DFT results

[RPBE] rutile tin dioxide (space group P42/mnm, No. 136), -1.5% (001) biaxial strain (remark: without LO-TO splitting): top zone-centre optical mode = 725 cm^-1 [experiment: unstrained SnO2 (rutile (cassiterite), P42/mnm): highest zone-centre phonon = 773 cm⁻¹ (Raman)]
[GGA-PBEsol] Ge2SnSiO8 (space group Pmmm, No. 47): formation energy per atom = -1.92 eV per atom